Simulation summary

According to PBEsol, the (10-11) surface of trigonal Te (P3121) (19.2 Å film) has a work function φ of 4.73 eV. In the lab, Te (hexagonal, P3121) shows a work function of 4.95 eV. At the PET-OMAD-S (machine-learned potential) level, the (100) surface of orthorhombic MgSiN2 (Pna21) (13.2 Å film) shows a surface energy per unit area of 1.97 J/m^2. According to r2SCAN, zinc incorporated on the platinum sublattice in MnPtSb (F-43m) (x_Zn = 25%) has a density of states within about 0.4 eV of the Fermi energy of 0.188 states/eV per atom, a spin polarization near the Fermi level of 69.48 %, a net spin magnetization integrated over the cell of 18.03 μ_B and a maximum atom-resolved spin moment of 4.199 μ_B. At the PBEsol level, the (110) MgCrO4 surface (I4_1/amd) (slab thickness = 4.7 Å) (remark: doubtful) shows a CBM depth below vacuum of 5.58 eV. At the PBE level, the (001) surface of rock-salt ScSb (Fm-3m) (14.7 Å film) shows a surface energy per unit area of 0.53 J/m^2. According to PBE, KO (P-62m) has a V/N of 18.9 Å³ per atom. In the lab, KO (Cmce) shows a volume of 19.10 Å³/atom (diffraction). According to HSE06, the (11-20) surface of Al2AsSb (P3m1) (8.4 Å film) has a computed direct gap E_g,dir of 2.063 eV. At the PBE level, the (110) rock salt ZrN surface (slab thickness = 9.7 Å) shows a density of states within about 0.2 eV of the Fermi energy of 0.374 states/eV per atom. According to RPBE+D3, the (010) GaAl2PAs2 surface (Imm2) (slab thickness = 12.0 Å) has a CBM depth below vacuum of 4.04 eV. At the PBEsol level, the (100) surface of In3P2As (I-4m2) (4.2 Å film) shows an ionization potential of 5.20 eV. At the LDA level, the (11-20) surface of InGaSb2 (P3m1) (4.4 Å film) shows a surface energy per unit area of 0.47 J/m^2. According to PBEsol, a slab model of the (11-20) surface of ZrB2 (t ≈ 8 Å, outermost Zr atoms replaced with Hf) has a work function φ of 4.33 eV.